Relaxed structures from a DFT study of interstitial Ru in Sc2O3 (Ia-3)

They can include metastable forms and reference structures, such as a clean host or a free molecule. Learned potentials proposed many of the starting structures, and made any amorphous part.

A periodic cell (O96RuSc64, charge +2), relaxed in r2SCAN with forces of up to 0.14 eV/Å left:
161
Lattice="-9.8336 -9.8336 0 -9.8336 0 -9.8336 0 -9.8336 -9.8336" pbc="T T T"
O -11.266 -11.141 -18.642
O -13.725 -13.318 -18.36
O -16.032 -15.669 -18.278
Sc -12.64 -14.928 -17.211
Ru -12.293 -12.292 -17.209
Sc -11.944 -9.656 -17.207
Sc -14.929 -12.294 -16.861
Sc -9.813 -7.352 -16.847
O -13.443 -10.859 -16.182
O -16.058 -13.834 -16.126
O -10.86 -11.265 -16.058
O -8.552 -8.914 -16.139
O -15.698 -18.273 -16.042
O -13.811 -16.173 -16.032
O -13.319 -13.443 -15.776
O -18.272 -16.045 -15.685
O -11.209 -8.527 -15.667
Sc -7.374 -7.731 -14.751
Sc -12.28 -16.88 -14.727
Sc -14.759 -14.774 -14.738
Sc -17.232 -12.654 -14.729
Sc -9.821 -9.825 -14.727
Sc -12.295 -11.944 -14.573
O -13.362 -18.377 -13.812
O -16.133 -16.032 -13.827
O -11.23 -13.473 -13.789
O -8.445 -11.124 -13.816
O -13.362 -8.553 -13.831
O -10.768 -16.147 -13.459
O -15.67 -13.362 -13.468
O -8.911 -8.452 -13.47
O -10.769 -6.312 -13.455
O -13.46 -15.685 -13.361
O -18.373 -13.816 -13.354
O -8.544 -13.817 -13.353
O -13.835 -11.21 -13.444
O -6.214 -8.891 -13.36
O -11.115 -10.772 -13.328
Sc -14.758 -17.212 -12.644
Sc -9.811 -12.305 -12.62
Sc -11.942 -14.761 -12.27
Sc -16.853 -14.749 -12.29
Sc -12.652 -9.813 -12.269
Sc -7.728 -9.827 -12.289
Sc -2.808 -9.823 -12.313
Sc -11.931 -4.938 -12.314
Sc -4.94 -12.28 -11.962
Sc -9.825 -17.207 -11.94
Sc -14.754 -12.293 -11.926
Sc -9.835 -7.377 -11.937
O -11.123 -18.733 -11.222
O -8.537 -15.695 -11.223
O -13.462 -13.81 -11.229
O -16.044 -10.769 -11.228
O -6.207 -10.768 -11.229
O -11.126 -8.886 -11.226
O -8.552 -5.841 -11.216
O -10.766 -13.362 -11.114
O -18.748 -11.223 -11.114
O -8.895 -11.223 -11.123
O -13.814 -8.44 -11.128
O -3.982 -8.438 -11.124
O -5.859 -6.307 -11.129
O -10.749 -3.541 -11.139
O -11.222 -16.041 -10.772
O -16.144 -13.457 -10.78
O -6.306 -13.46 -10.767
O -13.359 -11.118 -10.769
O -3.521 -11.111 -10.795
O -8.443 -8.538 -10.777
O -11.222 -6.199 -10.753
Sc -12.29 -2.806 -10.011
Sc -17.186 -11.931 -9.854
Sc -2.471 -7.704 -9.856
Sc -9.825 -19.644 -9.846
Sc -7.377 -16.854 -9.832
Sc -14.747 -14.746 -9.834
Sc -9.834 -14.747 -9.828
Sc -12.289 -12.639 -9.83
Sc -7.397 -11.942 -9.844
Sc -14.749 -9.835 -9.832
Sc -9.839 -9.833 -9.83
Sc -4.928 -9.823 -9.844
Sc -12.291 -7.74 -9.838
Sc -7.373 -7.023 -9.841
Sc -9.81 -4.93 -9.843
O -8.439 -13.462 -8.892
O -11.23 -11.119 -8.892
O -16.146 -8.539 -8.897
O -6.314 -8.544 -8.898
O -13.375 -6.223 -8.917
O -3.53 -6.199 -8.902
O -8.412 -3.636 -8.895
O -5.879 -11.23 -8.556
O -0.939 -8.412 -8.552
O -8.887 -16.145 -8.541
O -13.812 -13.355 -8.547
O -15.687 -11.224 -8.549
O -10.775 -8.438 -8.544
O -8.901 -6.307 -8.544
O -8.528 -0.917 -8.458
O -11.121 -13.809 -8.438
O -8.553 -10.767 -8.445
O -13.468 -8.898 -8.442
O -3.64 -8.873 -8.437
O -6.208 -5.855 -8.444
O -11.142 -3.891 -8.402
Sc -9.838 -12.289 -7.721
Sc -14.772 -7.398 -7.736
Sc -4.928 -7.354 -7.725
Sc -9.657 -2.457 -7.723
Sc -7.742 -14.755 -7.377
Sc -16.844 -9.829 -7.373
Sc -11.946 -9.835 -7.371
Sc -7.047 -9.811 -7.387
Sc -7.704 -4.94 -7.363
Sc -2.807 -4.915 -7.378
Sc -9.823 -7.397 -7.025
Sc -4.916 -2.461 -7.027
O -13.464 -10.774 -6.312
O -8.544 -8.895 -6.305
O -11.111 -5.877 -6.313
O -1.284 -5.852 -6.308
O -6.199 -3.984 -6.303
O -8.899 -13.36 -6.2
O -10.775 -11.229 -6.202
O -5.85 -8.444 -6.206
O -3.976 -6.313 -6.206
O -8.873 -3.521 -6.194
O -6.34 -11.116 -5.854
O -8.437 -6.208 -5.851
O -3.522 -3.631 -5.857
O -6.313 -1.289 -5.857
O -11.221 -8.552 -5.849
Sc -12.296 -11.945 -4.919
Sc -9.837 -9.839 -4.916
Sc -4.941 -9.822 -4.908
Sc -7.378 -7.728 -4.908
Sc -2.46 -7.01 -4.912
Sc -9.823 -4.928 -4.905
Sc -4.912 -4.918 -4.92
Sc -0.002 -4.915 -4.918
Sc -7.354 -2.809 -4.905
Sc -4.918 -0.004 -4.921
O -8.441 -11.127 -3.969
O -6.307 -6.214 -3.972
O -1.392 -3.633 -3.981
O -8.891 -8.445 -3.621
O -5.856 -3.529 -3.625
O -3.986 -1.388 -3.635
O -11.123 -10.775 -3.521
O -6.199 -8.911 -3.534
O -3.624 -5.866 -3.523
Sc -9.83 -12.291 -2.824
Sc -4.915 -7.375 -2.813
Sc -7.73 -9.836 -2.46
Sc -7.023 -4.925 -2.46
O -3.635 -3.979 -1.422
O -5.839 -6.3 -1.28
O -8.45 -8.553 -0.923
Sc -4.929 -4.926 -0.023

A periodic cell (O96RuSc64, charge +4, atomic moments summing to 1.9 μB), relaxed in r2SCAN with forces of up to 0.11 eV/Å left:
161
Lattice="-9.8336 -9.8336 0 -9.8336 0 -9.8336 0 -9.8336 -9.8336" pbc="T T T"
O -11.344 -11.158 -18.602
O -13.66 -13.139 -18.353
O -16.026 -15.649 -18.287
Sc -12.612 -14.975 -17.191
Ru -12.293 -12.291 -17.209
Sc -11.972 -9.609 -17.227
Sc -15.021 -12.279 -16.847
Sc -9.805 -7.36 -16.848
O -13.451 -10.916 -16.253
O -16.04 -13.847 -16.123
O -10.924 -11.444 -16.065
O -8.559 -8.933 -16.131
O -15.698 -18.264 -16.046
O -13.802 -16.163 -16.028
O -13.24 -13.425 -15.817
O -18.272 -16.055 -15.687
O -11.22 -8.575 -15.667
Sc -7.369 -7.736 -14.757
Sc -12.274 -16.889 -14.713
Sc -14.781 -14.81 -14.71
Sc -17.242 -12.663 -14.71
Sc -9.797 -9.805 -14.69
Sc -12.33 -11.964 -14.476
O -13.366 -18.376 -13.813
O -16.137 -16.039 -13.822
O -11.249 -13.479 -13.775
O -8.45 -11.123 -13.816
O -13.373 -8.555 -13.838
O -10.765 -16.142 -13.462
O -15.657 -13.37 -13.47
O -8.91 -8.456 -13.466
O -10.767 -6.323 -13.458
O -13.465 -15.689 -13.358
O -18.37 -13.824 -13.355
O -8.55 -13.815 -13.356
O -13.863 -11.197 -13.442
O -6.215 -8.889 -13.362
O -11.125 -10.775 -13.342
Sc -14.76 -17.222 -12.634
Sc -9.805 -12.31 -12.611
Sc -11.949 -14.769 -12.255
Sc -16.849 -14.746 -12.283
Sc -12.662 -9.794 -12.256
Sc -7.717 -9.831 -12.281
Sc -2.8 -9.814 -12.329
Sc -11.922 -4.957 -12.327
Sc -9.823 -17.196 -11.95
Sc -4.946 -12.274 -11.972
Sc -14.763 -12.294 -11.913
Sc -9.839 -7.387 -11.934
O -11.118 -18.728 -11.226
O -8.535 -15.695 -11.221
O -13.463 -13.803 -11.231
O -16.047 -10.76 -11.228
O -6.2 -10.769 -11.227
O -11.132 -8.884 -11.228
O -8.545 -5.851 -11.22
O -10.767 -13.363 -11.112
O -18.761 -11.214 -11.113
O -8.895 -11.222 -11.125
O -13.816 -8.428 -11.126
O -3.984 -8.443 -11.122
O -5.862 -6.306 -11.129
O -10.721 -3.554 -11.142
O -11.218 -16.042 -10.771
O -16.149 -13.453 -10.78
O -6.301 -13.461 -10.767
O -13.361 -11.11 -10.774
O -3.501 -11.104 -10.809
O -8.443 -8.542 -10.783
O -11.211 -6.196 -10.746
Sc -12.255 -2.786 -10.109
Sc -17.176 -11.921 -9.874
Sc -4.936 -9.819 -9.854
Sc -2.476 -7.695 -9.871
Sc -9.775 -4.96 -9.866
Sc -7.382 -16.848 -9.826
Sc -14.742 -14.744 -9.832
Sc -9.836 -14.742 -9.824
Sc -12.289 -12.634 -9.822
Sc -7.409 -11.948 -9.847
Sc -14.747 -9.828 -9.826
Sc -9.844 -9.835 -9.825
Sc -12.287 -7.732 -9.837
Sc -7.364 -7.035 -9.843
O -8.436 -13.464 -8.887
O -11.233 -11.115 -8.891
O -16.147 -8.529 -8.896
O -6.31 -8.549 -8.903
O -13.364 -6.175 -8.917
O -3.531 -6.2 -8.902
O -8.402 -3.645 -8.902
O -13.813 -13.356 -8.55
O -15.699 -11.219 -8.552
O -5.896 -11.234 -8.552
O -0.948 -8.421 -8.556
O -8.887 -16.153 -8.537
O -10.78 -8.433 -8.546
O -8.895 -6.309 -8.548
O -8.544 -0.903 -8.46
O -11.118 -13.81 -8.434
O -8.557 -10.766 -8.448
O -13.469 -8.87 -8.44
O -3.648 -8.869 -8.436
O -6.205 -5.86 -8.448
O -11.134 -3.834 -8.331
Sc -9.843 -12.287 -7.716
Sc -14.779 -7.39 -7.735
Sc -4.933 -7.345 -7.72
Sc -9.564 -2.471 -7.736
Sc -7.749 -14.762 -7.379
Sc -16.837 -9.821 -7.371
Sc -11.95 -9.837 -7.371
Sc -7.063 -9.792 -7.394
Sc -7.688 -4.958 -7.356
Sc -2.802 -4.912 -7.38
Sc -9.818 -7.406 -7.03
Sc -4.909 -2.463 -7.033
O -13.467 -10.772 -6.316
O -8.546 -8.89 -6.303
O -11.103 -5.88 -6.315
O -1.282 -5.879 -6.31
O -6.195 -3.984 -6.302
O -8.886 -13.365 -6.197
O -10.773 -11.227 -6.199
O -5.855 -8.442 -6.203
O -3.972 -6.317 -6.204
O -8.856 -3.516 -6.198
O -3.519 -3.635 -5.859
O -6.315 -1.286 -5.862
O -6.35 -11.106 -5.848
O -11.22 -8.55 -5.849
O -8.44 -6.202 -5.847
Sc -12.296 -11.95 -4.928
Sc -14.749 -9.841 -4.926
Sc -9.842 -9.84 -4.918
Sc -4.976 -9.791 -4.884
Sc -7.387 -7.716 -4.907
Sc -2.463 -7.018 -4.914
Sc -9.814 -4.932 -4.896
Sc -4.907 -4.915 -4.925
Sc -0.004 -4.922 -4.924
Sc -7.342 -2.802 -4.902
O -8.435 -11.131 -3.97
O -6.307 -6.209 -3.966
O -1.389 -3.64 -3.976
O -8.888 -8.445 -3.622
O -5.856 -3.528 -3.624
O -3.984 -1.386 -3.639
O -11.121 -10.782 -3.519
O -6.205 -8.901 -3.53
O -3.618 -5.867 -3.523
Sc -9.821 -12.29 -2.837
Sc -4.911 -7.364 -2.816
Sc -7.734 -9.839 -2.467
Sc -7.033 -4.92 -2.468
O -3.626 -3.976 -1.408
O -5.84 -6.296 -1.284
O -8.446 -8.546 -0.928
Sc -4.954 -4.946 -0.06
Sc -9.803 -9.773 -0.041

A periodic cell (O96RuSc64), relaxed in r2SCAN:
161
Lattice="-9.8336 -9.8336 0 -9.8336 0 -9.8336 0 -9.8336 -9.8336" pbc="T T T"
O -11.034 -11.03 -19.032
O -16.02 -15.661 -18.268
O -13.767 -13.347 -18.288
Sc -11.892 -9.756 -17.331
Ru -12.286 -12.284 -17.216
Sc -12.692 -14.81 -17.067
Sc -9.824 -7.366 -16.859
Sc -14.865 -12.343 -16.768
O -13.433 -10.859 -16.152
O -16.122 -13.861 -16.099
O -10.811 -11.23 -16.13
O -8.563 -8.923 -16.148
O -15.702 -18.268 -16.027
O -13.837 -16.204 -15.988
O -18.284 -16.054 -15.681
O -11.233 -8.54 -15.723
O -13.569 -13.555 -15.356
Sc -9.873 -9.858 -14.768
Sc -14.724 -9.834 -14.763
Sc -12.306 -16.883 -14.703
Sc -14.862 -14.845 -14.684
Sc -17.248 -12.666 -14.72
Sc -7.413 -7.764 -14.736
Sc -12.35 -12.036 -14.648
O -13.376 -18.4 -13.8
O -11.201 -13.488 -13.781
O -8.459 -11.135 -13.827
O -13.337 -8.548 -13.818
O -16.247 -16.101 -13.714
O -10.772 -16.137 -13.47
O -8.943 -8.476 -13.464
O -10.778 -6.32 -13.459
O -8.527 -13.817 -13.368
O -15.759 -13.383 -13.413
O -13.851 -11.207 -13.434
O -11.132 -10.795 -13.353
O -6.232 -8.94 -13.357
O -13.498 -15.757 -13.291
O -18.413 -13.823 -13.343
Sc -14.794 -17.249 -12.602
Sc -9.824 -12.309 -12.636
Sc -11.957 -14.764 -12.286
Sc -7.752 -9.854 -12.292
Sc -12.641 -9.835 -12.282
Sc -2.796 -9.823 -12.296
Sc -11.939 -4.92 -12.301
Sc -16.902 -14.756 -12.244
Sc -9.791 -17.174 -11.978
Sc -14.755 -12.309 -11.94
Sc -4.927 -12.278 -11.944
Sc -9.848 -7.385 -11.934
O -11.09 -18.665 -11.288
O -8.519 -15.648 -11.224
O -13.464 -13.816 -11.221
O -18.664 -11.205 -11.167
O -16.007 -10.764 -11.24
O -6.222 -10.77 -11.21
O -11.126 -8.897 -11.215
O -8.579 -5.862 -11.189
O -10.776 -13.352 -11.114
O -8.902 -11.238 -11.117
O -3.981 -8.453 -11.108
O -13.802 -8.432 -11.123
O -5.876 -6.321 -11.081
O -10.733 -3.546 -11.149
O -11.209 -16.021 -10.782
O -6.29 -13.452 -10.752
O -13.344 -11.124 -10.768
O -3.548 -11.1 -10.8
O -8.446 -8.55 -10.773
O -11.243 -6.203 -10.765
O -16.132 -13.464 -10.75
Sc -17.169 -11.92 -9.862
Sc -2.448 -7.702 -9.877
Sc -12.235 -2.726 -9.947
Sc -7.336 -16.823 -9.847
Sc -9.83 -14.742 -9.834
Sc -12.293 -12.643 -9.831
Sc -7.38 -11.943 -9.821
Sc -4.923 -9.853 -9.812
Sc -14.734 -9.829 -9.839
Sc -9.839 -9.838 -9.827
Sc -12.293 -7.722 -9.817
Sc -7.393 -7.033 -9.811
Sc -14.708 -4.896 -9.811
Sc -9.857 -4.919 -9.817
Sc -4.92 -4.921 -9.825
O -8.446 -13.457 -8.887
O -11.232 -11.12 -8.889
O -6.317 -8.556 -8.888
O -16.131 -8.529 -8.9
O -13.346 -6.206 -8.853
O -3.518 -6.204 -8.907
O -8.411 -3.631 -8.929
O -8.88 -16.15 -8.555
O -15.654 -11.217 -8.55
O -0.915 -8.378 -8.591
O -13.811 -13.361 -8.543
O -5.874 -11.25 -8.513
O -3.623 -8.878 -8.453
O -10.769 -8.439 -8.535
O -8.915 -6.3 -8.527
O -8.463 -0.892 -8.483
O -11.123 -13.813 -8.439
O -8.553 -10.772 -8.435
O -13.46 -8.895 -8.435
O -6.209 -5.865 -8.424
O -11.146 -3.889 -8.433
Sc -9.709 -2.413 -7.806
Sc -9.844 -12.292 -7.721
Sc -14.756 -7.382 -7.722
Sc -4.914 -7.372 -7.736
Sc -7.756 -14.761 -7.375
Sc -16.828 -9.821 -7.374
Sc -11.943 -9.833 -7.368
Sc -7.032 -9.842 -7.368
Sc -7.719 -4.913 -7.376
Sc -2.809 -4.918 -7.38
Sc -9.838 -7.38 -7.009
Sc -4.909 -2.459 -7.027
O -13.462 -10.771 -6.31
O -8.543 -8.889 -6.321
O -11.129 -5.871 -6.291
O -1.29 -5.854 -6.314
O -6.197 -3.981 -6.311
O -8.931 -13.367 -6.199
O -10.775 -11.223 -6.204
O -5.837 -8.453 -6.219
O -3.98 -6.313 -6.212
O -8.876 -3.504 -6.23
O -8.434 -6.199 -5.857
O -3.519 -3.63 -5.86
O -6.307 -1.294 -5.861
O -6.335 -11.123 -5.815
O -11.235 -8.547 -5.841
Sc -12.293 -11.942 -4.917
Sc -9.833 -9.83 -4.922
Sc -7.357 -7.721 -4.934
Sc -2.456 -7.027 -4.93
Sc -9.827 -4.903 -4.93
Sc -4.91 -4.914 -4.92
Sc -0.016 -4.921 -4.911
Sc -7.369 -2.81 -4.923
Sc -4.922 -0.009 -4.914
O -8.453 -11.122 -3.998
O -6.302 -6.204 -3.974
O -1.406 -3.628 -3.982
O -8.874 -8.434 -3.663
O -6.17 -8.893 -3.558
O -5.848 -3.515 -3.629
O -3.977 -1.4 -3.634
O -11.121 -10.77 -3.526
O -3.622 -5.856 -3.532
Sc -9.83 -12.278 -2.811
Sc -4.901 -7.37 -2.814
Sc -7.684 -9.831 -2.504
Sc -6.996 -4.902 -2.454
O -3.617 -3.959 -1.397
O -5.803 -6.277 -1.282
O -8.341 -8.488 -1.029
Sc -9.73 -9.746 -0.064

A periodic cell (O96RuSc64, charge +1, atomic moments summing to 1 μB), relaxed in r2SCAN with forces of up to 0.10 eV/Å left:
161
Lattice="-9.8336 -9.8336 0 -9.8336 0 -9.8336 0 -9.8336 -9.8336" pbc="T T T"
O -11.241 -11.138 -18.653
O -13.907 -13.453 -18.427
O -16.055 -15.706 -18.285
Sc -12.678 -14.901 -17.236
Ru -12.292 -12.292 -17.209
Sc -11.906 -9.683 -17.181
Sc -14.889 -12.319 -16.89
Sc -9.809 -7.346 -16.843
O -13.415 -10.826 -16.154
O -16.066 -13.838 -16.129
O -8.53 -8.878 -16.133
O -15.683 -18.279 -16.037
O -13.826 -16.175 -16.035
O -10.677 -11.131 -15.991
O -13.343 -13.446 -15.764
O -18.268 -16.029 -15.68
O -11.196 -8.488 -15.654
Sc -14.747 -9.841 -14.757
Sc -12.285 -16.872 -14.739
Sc -14.748 -14.75 -14.747
Sc -17.225 -12.649 -14.737
Sc -9.799 -9.791 -14.71
Sc -7.357 -7.714 -14.748
Sc -12.242 -11.918 -14.623
O -13.354 -18.377 -13.809
O -16.125 -16.025 -13.817
O -11.223 -13.464 -13.792
O -8.418 -11.11 -13.787
O -13.353 -8.554 -13.83
O -10.769 -16.146 -13.466
O -15.677 -13.353 -13.466
O -10.765 -6.305 -13.45
O -13.454 -15.679 -13.366
O -18.374 -13.813 -13.351
O -8.55 -13.818 -13.359
O -13.809 -11.221 -13.446
O -6.194 -8.882 -13.352
O -8.863 -8.404 -13.437
O -11.096 -10.759 -13.308
Sc -14.743 -17.201 -12.64
Sc -9.804 -12.294 -12.622
Sc -11.936 -14.757 -12.279
Sc -16.85 -14.745 -12.289
Sc -12.646 -9.818 -12.274
Sc -7.711 -9.815 -12.276
Sc -2.814 -9.828 -12.304
Sc -11.937 -4.933 -12.309
Sc -4.946 -12.29 -11.961
Sc -9.84 -17.218 -11.944
Sc -14.749 -12.294 -11.932
Sc -9.827 -7.359 -11.922
O -11.129 -18.739 -11.217
O -8.556 -15.703 -11.231
O -13.458 -13.813 -11.229
O -16.043 -10.772 -11.232
O -6.201 -10.767 -11.223
O -11.115 -8.885 -11.229
O -8.546 -5.829 -11.206
O -10.765 -13.357 -11.118
O -18.74 -11.232 -11.117
O -8.892 -11.216 -11.114
O -13.818 -8.446 -11.133
O -3.981 -8.439 -11.117
O -5.858 -6.307 -11.123
O -10.775 -3.53 -11.137
O -11.229 -16.041 -10.775
O -16.14 -13.461 -10.773
O -6.333 -13.474 -10.795
O -13.355 -11.124 -10.771
O -3.527 -11.12 -10.791
O -8.44 -8.533 -10.758
O -11.23 -6.197 -10.754
Sc -12.342 -2.833 -9.96
Sc -7.393 -16.871 -9.835
Sc -14.745 -14.747 -9.832
Sc -9.835 -14.749 -9.835
Sc -12.288 -12.643 -9.829
Sc -17.193 -11.936 -9.846
Sc -7.389 -11.947 -9.846
Sc -14.749 -9.844 -9.835
Sc -9.834 -9.83 -9.826
Sc -4.913 -9.829 -9.83
Sc -12.291 -7.751 -9.845
Sc -2.465 -7.712 -9.844
Sc -7.375 -7.015 -9.827
Sc -9.836 -4.91 -9.827
O -8.44 -13.462 -8.895
O -11.227 -11.121 -8.897
O -16.149 -8.555 -8.902
O -6.306 -8.542 -8.898
O -13.387 -6.262 -8.929
O -3.524 -6.199 -8.897
O -8.424 -3.63 -8.889
O -5.88 -11.221 -8.558
O -8.9 -16.14 -8.546
O -13.813 -13.354 -8.546
O -15.687 -11.231 -8.545
O -10.778 -8.44 -8.541
O -0.924 -8.41 -8.549
O -8.904 -6.301 -8.539
O -8.519 -0.913 -8.454
O -11.121 -13.812 -8.442
O -8.55 -10.772 -8.442
O -13.467 -8.915 -8.445
O -3.622 -8.877 -8.429
O -6.205 -5.852 -8.438
O -11.169 -3.925 -8.429
Sc -9.838 -12.291 -7.725
Sc -14.775 -7.405 -7.741
Sc -4.919 -7.364 -7.726
Sc -9.696 -2.432 -7.693
Sc -7.738 -14.758 -7.383
Sc -16.847 -9.826 -7.367
Sc -11.944 -9.842 -7.374
Sc -7.037 -9.82 -7.385
Sc -7.714 -4.931 -7.364
Sc -2.807 -4.908 -7.375
Sc -9.831 -7.387 -7.023
Sc -4.914 -2.46 -7.024
O -13.464 -10.772 -6.308
O -8.546 -8.899 -6.311
O -11.129 -5.873 -6.321
O -1.284 -5.835 -6.305
O -6.201 -3.979 -6.307
O -8.898 -13.354 -6.204
O -10.773 -11.23 -6.203
O -5.846 -8.45 -6.21
O -3.973 -6.31 -6.209
O -8.872 -3.53 -6.191
O -6.326 -11.122 -5.859
O -11.226 -8.552 -5.853
O -8.445 -6.209 -5.851
O -3.524 -3.629 -5.853
O -6.311 -1.289 -5.854
Sc -9.835 -14.741 -4.915
Sc -12.296 -11.942 -4.92
Sc -9.84 -9.838 -4.918
Sc -7.375 -7.736 -4.922
Sc -2.459 -7 -4.905
Sc -9.838 -4.922 -4.919
Sc -4.916 -4.921 -4.923
Sc -7.362 -2.805 -4.902
Sc -4.916 -0.002 -4.915
O -8.444 -11.124 -3.976
O -6.31 -6.219 -3.992
O -1.395 -3.627 -3.979
O -8.891 -8.444 -3.627
O -5.859 -3.534 -3.634
O -3.986 -1.394 -3.632
O -11.126 -10.772 -3.521
O -6.204 -8.923 -3.543
O -3.634 -5.866 -3.521
Sc -9.835 -12.291 -2.818
Sc -4.922 -7.393 -2.828
Sc -7.733 -9.841 -2.461
Sc -7.038 -4.937 -2.473
O -3.654 -3.992 -1.442
O -5.887 -6.348 -1.313
O -8.458 -8.561 -0.933
Sc -4.951 -4.96 -0.04
Sc -0.002 -0.001 -0.003

A periodic cell (O96RuSc64, charge +3, atomic moments summing to 0.9 μB), relaxed in r2SCAN:
161
Lattice="-9.8336 -9.8336 0 -9.8336 0 -9.8336 0 -9.8336 -9.8336" pbc="T T T"
O -11.321 -11.142 -18.614
O -13.696 -13.263 -18.359
O -16.03 -15.662 -18.283
Sc -12.638 -14.963 -17.217
Ru -12.292 -12.291 -17.209
Sc -11.945 -9.621 -17.201
Sc -14.963 -12.299 -16.862
Sc -9.803 -7.348 -16.843
O -13.442 -10.887 -16.237
O -16.047 -13.841 -16.122
O -10.888 -11.32 -16.059
O -8.553 -8.921 -16.134
O -15.697 -18.27 -16.044
O -13.81 -16.172 -16.034
O -13.262 -13.442 -15.805
O -18.268 -16.046 -15.683
O -11.204 -8.535 -15.659
Sc -7.37 -7.734 -14.753
Sc -12.276 -16.884 -14.723
Sc -14.767 -14.791 -14.725
Sc -17.235 -12.657 -14.72
Sc -9.807 -9.816 -14.71
Sc -12.3 -11.945 -14.538
O -13.361 -18.376 -13.811
O -16.132 -16.035 -13.826
O -11.236 -13.47 -13.787
O -8.446 -11.123 -13.815
O -13.366 -8.554 -13.838
O -10.766 -16.143 -13.463
O -15.662 -13.366 -13.47
O -13.842 -11.206 -13.453
O -8.91 -8.451 -13.466
O -10.766 -6.315 -13.454
O -13.461 -15.686 -13.363
O -18.37 -13.818 -13.351
O -8.546 -13.818 -13.356
O -6.212 -8.888 -13.359
O -11.116 -10.772 -13.329
Sc -14.756 -17.216 -12.638
Sc -9.806 -12.307 -12.616
Sc -11.944 -14.763 -12.266
Sc -16.848 -14.747 -12.287
Sc -12.656 -9.803 -12.266
Sc -7.721 -9.828 -12.285
Sc -2.804 -9.821 -12.317
Sc -11.927 -4.947 -12.318
Sc -4.944 -12.276 -11.967
Sc -9.826 -17.202 -11.945
Sc -14.757 -12.295 -11.923
Sc -9.835 -7.38 -11.933
O -11.121 -18.732 -11.22
O -8.538 -15.696 -11.223
O -13.461 -13.807 -11.23
O -16.046 -10.767 -11.232
O -6.203 -10.766 -11.226
O -11.127 -8.885 -11.229
O -8.547 -5.841 -11.216
O -10.766 -13.362 -11.115
O -18.755 -11.218 -11.112
O -8.893 -11.222 -11.124
O -13.816 -8.435 -11.13
O -3.983 -8.441 -11.121
O -5.86 -6.308 -11.128
O -10.741 -3.545 -11.13
O -11.221 -16.041 -10.773
O -16.145 -13.455 -10.781
O -6.304 -13.462 -10.768
O -13.36 -11.115 -10.777
O -3.513 -11.113 -10.796
O -8.442 -8.539 -10.779
O -11.216 -6.197 -10.746
Sc -12.284 -2.805 -10.046
Sc -17.182 -11.927 -9.863
Sc -2.473 -7.7 -9.861
Sc -9.792 -4.943 -9.852
Sc -7.379 -16.85 -9.831
Sc -14.744 -14.745 -9.833
Sc -9.834 -14.744 -9.827
Sc -12.289 -12.636 -9.826
Sc -7.401 -11.945 -9.846
Sc -14.749 -9.834 -9.832
Sc -9.839 -9.834 -9.828
Sc -4.929 -9.821 -9.846
Sc -12.288 -7.743 -9.841
Sc -7.367 -7.029 -9.841
O -8.437 -13.462 -8.89
O -11.229 -11.117 -8.893
O -16.149 -8.537 -8.9
O -6.31 -8.546 -8.9
O -13.378 -6.214 -8.925
O -3.53 -6.199 -8.9
O -8.412 -3.634 -8.895
O -15.694 -11.222 -8.551
O -5.88 -11.236 -8.554
O -0.939 -8.412 -8.55
O -8.886 -16.147 -8.539
O -13.812 -13.355 -8.549
O -10.777 -8.436 -8.545
O -8.899 -6.305 -8.546
O -8.536 -0.909 -8.461
O -11.118 -13.81 -8.438
O -8.552 -10.767 -8.446
O -13.469 -8.89 -8.443
O -3.637 -8.871 -8.43
O -6.207 -5.856 -8.445
O -11.142 -3.862 -8.347
Sc -9.84 -12.289 -7.719
Sc -14.781 -7.401 -7.74
Sc -4.93 -7.35 -7.722
Sc -9.621 -2.451 -7.722
Sc -7.743 -14.758 -7.378
Sc -16.841 -9.826 -7.371
Sc -11.948 -9.839 -7.372
Sc -7.051 -9.806 -7.39
Sc -7.7 -4.944 -7.36
Sc -2.803 -4.91 -7.378
Sc -9.82 -7.401 -7.028
Sc -4.911 -2.461 -7.03
O -13.466 -10.773 -6.312
O -8.543 -8.894 -6.305
O -11.112 -5.878 -6.32
O -1.281 -5.858 -6.306
O -6.199 -3.983 -6.303
O -8.891 -13.361 -6.198
O -10.773 -11.228 -6.2
O -5.851 -8.446 -6.204
O -3.973 -6.314 -6.205
O -8.871 -3.514 -6.196
O -6.338 -11.117 -5.855
O -11.22 -8.551 -5.85
O -3.521 -3.632 -5.856
O -6.314 -1.288 -5.859
O -8.44 -6.204 -5.849
Sc -12.295 -11.947 -4.923
Sc -9.839 -9.839 -4.917
Sc -4.957 -9.808 -4.898
Sc -7.381 -7.722 -4.91
Sc -2.461 -7.007 -4.909
Sc -9.82 -4.93 -4.903
Sc -4.911 -4.917 -4.922
Sc 0 -4.916 -4.917
Sc -7.349 -2.805 -4.903
Sc -4.916 -0.006 -4.922
O -8.438 -11.128 -3.968
O -6.307 -6.212 -3.971
O -1.389 -3.635 -3.973
O -8.888 -8.443 -3.622
O -5.857 -3.529 -3.625
O -3.984 -1.387 -3.635
O -11.121 -10.777 -3.519
O -6.201 -8.91 -3.534
O -3.622 -5.865 -3.521
Sc -9.826 -12.289 -2.826
Sc -4.913 -7.371 -2.817
Sc -7.733 -9.837 -2.463
Sc -7.028 -4.924 -2.465
O -3.633 -3.979 -1.421
O -5.839 -6.299 -1.284
O -8.45 -8.549 -0.924
Sc -9.815 -9.793 -0.025
Sc -4.942 -4.935 -0.04
